formula	space group	system	theory	remark	result	measured
trigonal Al2GaN3	P3m1	-	PET-MAD-S 1.6 (machine-learned potential)	-	C44 107.4 GPa; polycrystalline Poisson's ratio ν (Hill average) 0.242; hardness (Vickers, empirical estimate) 18.19 GPa; polycrystalline P-wave velocity 9.107 km s⁻¹; S-wave velocity of the polycrystalline material 5.311 km s⁻¹; θD^el 794.9 K	-
Ba	Im-3m	-	DFT-PBE	-	C44 10.44 GPa; polycrystalline Poisson's ratio ν (Hill average) 0.230; polycrystalline P-wave velocity 2.139 km s⁻¹; S-wave velocity of the polycrystalline material 1.268 km s⁻¹; θD^el 104.9 K	C44 = 9.5 GPa (300 K, inelastic neutron scattering), Poisson's ratio = 0.28 (bcc), longitudinal speed of sound = 2080 m/s (295 K), transverse speed of sound = 1160 m/s (295 K), Debye temperature = 110.15 K
tetragonal Ni3Co3Fe2	P-4m2	-	SevenNet-0 (machine-learned potential)	-	C44 69.64 GPa	-
rock-salt YS	Fm-3m	-	PW91	-	C44 23.79 GPa; polycrystalline Poisson's ratio ν (Hill average) 0.293; polycrystalline P-wave velocity 5.718 km s⁻¹; S-wave velocity of the polycrystalline material 3.095 km s⁻¹; θD^el 371.7 K	C44 = 30 GPa, Poisson's ratio = 0.284 (NaCl type, polycrystal), longitudinal speed of sound = 5.794 km/s (single crystal, isotropic average of ultrasonic single-crystal elastic constants), transverse speed of sound = 3.18 km/s (from the elastic constants, on a single crystal), Debye temperature = 370 K (from elastic constants, calculated from measured sound velocities, sound velocity)
rhombohedral AlRuLa2O6	R-3	-	SevenNet-l3i5 (machine-learned potential)	-	C44 39.65 GPa	-
InGa4AlAs6	P3m1	-	PET-MAD-S 1.6 (machine-learned potential)	-	C44 30.11 GPa	-
rhombohedral ordered GaP0.5As0.5	R3m	using the In2PAs cell parameters	GFN1-xTB (tight binding)	-	C44 23.95 GPa; polycrystalline Poisson's ratio ν (Hill average) 0.149; polycrystalline P-wave velocity 4.049 km s⁻¹; S-wave velocity of the polycrystalline material 2.599 km s⁻¹; θD^el 282.5 K	-
rhombohedral Ir3AgPt	R3m	-	PET-OMAD-S (machine-learned potential)	-	C44 90.03 GPa; polycrystalline Poisson's ratio ν (Hill average) 0.302; polycrystalline P-wave velocity 4.665 km s⁻¹; S-wave velocity of the polycrystalline material 2.483 km s⁻¹; θD^el 337.4 K	-
tetragonal AlGa2C2	I4/mmm	-	MACE-MPA-0 (machine-learned potential)	doubtful: it relaxed to a cell whose proportions differ from the given one's by over 8%	C44 3.52 GPa	-
TaNbN2	P3m1	-	SevenNet-0 (machine-learned potential)	-	C44 27.42 GPa; polycrystalline Poisson's ratio ν (Hill average) 0.393; polycrystalline P-wave velocity 5.397 km s⁻¹; S-wave velocity of the polycrystalline material 2.266 km s⁻¹; θD^el 321.8 K	-
TaNbC2	P-6	-	PET-OMAD-S (machine-learned potential)	-	C44 125.1 GPa	-
Cd4S3Te	P3m1	-	Stillinger-Weber (force field)	-	C44 30.94 GPa; polycrystalline Poisson's ratio ν (Hill average) 0.255; polycrystalline P-wave velocity 4.389 km s⁻¹; S-wave velocity of the polycrystalline material 2.517 km s⁻¹; θD^el 277.9 K	-
MoCoSi	P-62m	-	MACE-MPA-0 (machine-learned potential)	-	C44 173.3 GPa; polycrystalline Poisson's ratio ν (Hill average) 0.318; polycrystalline P-wave velocity 7.049 km s⁻¹; S-wave velocity of the polycrystalline material 3.644 km s⁻¹; θD^el 525.1 K	-
Fe	Fm-3m	-	DFT-r2SCAN	doubtful	C44 277.1 GPa; polycrystalline Poisson's ratio ν (Hill average) 0.251; polycrystalline P-wave velocity 7.824 km s⁻¹; S-wave velocity of the polycrystalline material 4.511 km s⁻¹; θD^el 693.9 K	Fe (Im-3m): Poisson's ratio = 0.29 (polycrystal, 295 K), longitudinal speed of sound = 5.97 km/s (polycrystal, 300 K, inelastic X-ray scattering); Fe (bcc, Im-3m): transverse speed of sound = 3226 m/s, or 3.226 km/s (polycrystal); Fe (phase not stated): Debye temperature = 477 K (from elastic constants, 0 K limit)
hexagonal In2Cd2O5	P6_3/mmc	-	DFT-PBE	-	C44 23.19 GPa; polycrystalline Poisson's ratio ν (Hill average) 0.396; polycrystalline P-wave velocity 4.852 km s⁻¹; S-wave velocity of the polycrystalline material 2.016 km s⁻¹; θD^el 273.3 K	-
rhombohedral ordered ZnIn0.5Al1.5O4	R-3m	-	MACE-MPA-0 (machine-learned potential)	-	C44 71.91 GPa	-
Pt	-	-	DFT (LDA)	-	C44 86.42 GPa	C44 = 76.5 GPa (single crystal, 300 K)
β-InSe	P63/mmc	at 2 GPa	PET-OMat-S+D3(BJ) (machine-learned potential)	-	C44 13.50 GPa	-
tetragonal W3Ta3N4	P4mm	-	MACE-MPA-0 (machine-learned potential)	-	C44 72.19 GPa; polycrystalline Poisson's ratio ν (Hill average) 0.352; polycrystalline P-wave velocity 5.105 km s⁻¹; S-wave velocity of the polycrystalline material 2.437 km s⁻¹; θD^el 359.5 K	-
face-centered cubic Ru	-	-	WC	-	C44 261.4 GPa; polycrystalline Poisson's ratio ν (Hill average) 0.250; polycrystalline P-wave velocity 6.933 km s⁻¹; S-wave velocity of the polycrystalline material 4.001 km s⁻¹; θD^el 556.1 K	Ru (P63/mmc): longitudinal speed of sound = 6.75 km/s (single crystal); Ru (hcp, P63/mmc): Poisson's ratio = 0.25, transverse speed of sound = 3740 m/s; Ru (hexagonal, P63/mmc): Debye temperature = 600 K
hexagonal NbScB4	P6/mmm	-	PET-OMAD-S (machine-learned potential)	-	C44 215.6 GPa; polycrystalline Poisson's ratio ν (Hill average) 0.140; polycrystalline P-wave velocity 9.519 km s⁻¹; S-wave velocity of the polycrystalline material 6.158 km s⁻¹; θD^el 955.0 K	-
hexagonal Pd9Fe	P-6m2	-	PET-OMat-S (machine-learned potential)	-	C44 31.50 GPa	-
SnGe4Si	P3m1	-	MACE-MPA-0 (machine-learned potential)	-	C44 28.44 GPa; polycrystalline Poisson's ratio ν (Hill average) 0.294; hardness (Vickers, empirical estimate) 4.840 GPa; polycrystalline P-wave velocity 4.740 km s⁻¹; S-wave velocity of the polycrystalline material 2.558 km s⁻¹; θD^el 291.9 K	-
rhombohedral ordered In0.5Ga0.5AlO3	R3	-	MACE-MPA-0 (machine-learned potential)	-	C44 89.45 GPa; polycrystalline Poisson's ratio ν (Hill average) 0.281; polycrystalline P-wave velocity 7.618 km s⁻¹; S-wave velocity of the polycrystalline material 4.203 km s⁻¹; θD^el 647.9 K	-